{"formula": "Ta3NiSi4", "sg": "Pm", "case": "(001) in-plane biaxial strain of -1.5%", "xc": "DFT-PBEsol", "remark": "doubtful: the average over energy may be far from the value at the Fermi level itself, and can even change the other way", "average DOS within approximately ±0.2 eV of the Fermi level [states/eV per atom]": 0.411}
{"formula": "rocksalt titanium nitride", "sg": "Fm-3m", "experiment": "volume 9.51 Å³/atom (diffraction)", "xc": "optB88-vdW", "average volume per atom [A^3/atom]": 9.6}
{"formula": "B1 zinc oxide", "experiment": "ZnO (P63mc): band gap 3.2 eV (300 K)", "xc": "PBE+D3", "calculated smallest valence-to-conduction band gap at the same k-point [eV]": 2.156}
{"formula": "zincblende cadmium telluride", "sg": "F-43m", "case": "using the HgTe cell parameters", "experiment": "unstrained CdTe (F-43m): band gap 1.5 eV (bulk)", "xc": "PBE0", "calculated smallest valence-to-conduction band gap at the same k-point [eV]": 2.271}
{"formula": "W2MoSi6", "sg": "C222", "case": "+2.4% biaxial strain in (001), no Poisson relaxation", "xc": "DFT-PBE", "strain energy [meV/atom]": 21.97, "average in-plane normal stress (+ tensile, − compressive) [GPa]": 10.24}
{"formula": "WHfCN", "sg": "P4/mmm", "xc": "SevenNet-l3i5 (machine-learned potential)", "average volume per atom [A^3/atom]": 11.4}
{"formula": "ZrTiSe4", "sg": "P2/m", "xc": "DFT (LDA)", "average DOS within approximately ±0.2 eV of the Fermi level [states/eV per atom]": 0.227}
{"formula": "Ge3Si3N8", "sg": "Pm", "case": "+1.6% biaxial strain in the (001) plane, other dimensions held", "xc": "DFT (r2SCAN)", "average in-plane normal stress (+ tensile, − compressive) [GPa]": 8.047}